{"formula": "β-GaS", "case": "+1% uniaxial strain parallel to [11-20]", "xc": "r²SCAN+D3(BJ)", "volume [Å³/atom]": 21.6, "lab value": "unstrained GaS (P63/mmc): volume = 21.57 Å³/atom (diffraction)"}